DFT results

τ-AlMn (+1% uniaxial strain along [100]) was studied in r2SCAN+rVV10, where its net magnetization equals 1.34 μB/atom.
FeBaSO6 in P312 was studied in GGA-PBEsol, where its net magnetization equals 0.22 μB/atom.
Within HSE06, PtTiCuAl in P42/mmc is found to have a net magnetization of 0.25 μB/atom.
Within rVV10, ZrVSe2Te2 in P2/m is found to have a net magnetization of 0.21 μB/atom.
Within rVV10, ScVO2Br2 in Pmm2 is found to have a net magnetization of 0.33 μB/atom.
PbMn2O6 in P-31m was studied in PBEsol+U+SOC (remark: not the ground state), where its net magnetization equals 0.67 μB/atom.
Within r²SCAN, ThCr2Si2-type Ir2GdSi2 (+2% biaxial strain in the (001) plane) is found to have a net magnetization of 0.00 μB/atom.
Within SOGGA, Al7Co in Fm-3m (on the lattice of CoPd7) is found to have a net magnetization of 0.00 μB/atom.
Within r2SCAN+D3(BJ), BiOsBa2O6 in R-3 (+0.75% uniaxial strain along [1-100]) (remark: not the ground state) is found to have a net magnetization of 0.30 μB/atom.
FeW3 in R-3m was studied in HSE06, where its net magnetization equals 0.00 μB/atom.
Within GGA-PBEsol, TiWSi2O8 in Imm2 (remark: doubtful: two programs disagree under PBEsol) is found to have a net magnetization of 0.09 μB/atom.
GaZnTiCa in F-43m (on the lattice of CaScZnGa) was studied in TPSS, where its net magnetization equals 0.30 μB/atom.
Within vdW-DF, Sr2ZrFeO6 in Fm-3m is found to have a net magnetization of 0.20 μB/atom.
Within optB88-vdW, SnNi in P63/mmc (on the lattice of IrSn) is found to have a net magnetization of 0.00 μB/atom.
Within LDA, Al3CoAg2 in P4/mmm is found to have a net magnetization of 0.06 μB/atom.
quaternary Heusler MnCoNiSn in F-43m was studied in r2SCAN+rVV10, where its net magnetization equals 1.49 μB/atom. Measurements on it find a saturation moment per atom of 1.2 μB (5 K, magnetisation isotherm to 50 kOe).
Ni2CoLu3 in P4/mmm was studied in GGA-PBEsol, where its net magnetization equals 0.06 μB/atom.
Within GGA-PBEsol, MnCs2Cl5Br in I4mm is found to have a net magnetization of 0.33 μB/atom.
L12 Pt3Mn in Pm-3m was studied in PBEsol+SOC, where its net magnetization equals 1.04 μB/atom. When Pt3Mn (Pm-3m) is measured, the saturation moment per atom is 1.03 μB (Cu3Au type, 77 K).
L21 AlFeCo2 (-3% biaxial strain in the (001) plane) was studied in PBEsol+SOC, where its net magnetization equals 1.23 μB/atom. In the lab, unstrained AlFeCo2 (Fm-3m) shows a saturation moment per atom of 1.35 μB (polycrystal, 4.2 K, SQUID magnetometry).
Within optB86b-vdW, MnCo3Ga4 in P4/mmm is found to have a net magnetization of 0.30 μB/atom.
Within Hartree-Fock, LiFeSn2O6 in R3 (remark: not the ground state) is found to have a net magnetization of 0.50 μB/atom.
Pt2NiAl in P4/mmm was studied in GGA-PBEsol, where its net magnetization equals 0.11 μB/atom.
Within vdW-DF-cx, MoI3 in C2/m is found to have a net magnetization of 0.00 μB/atom.